Calculated properties

Crystal & Symmetry & Case & Method & Computed widest gap near the Fermi level [eV] & Computed gap between filled and empty levels [eV] & measured \\
\hline
AgNCO & Cmcm & Zn substituting for Ag, 8.33% Zn & HSE06+D3(BJ) & 2.648 & 0.000 & undoped AgNCO (Cmcm): optical gap 4.0 eV (optical) \\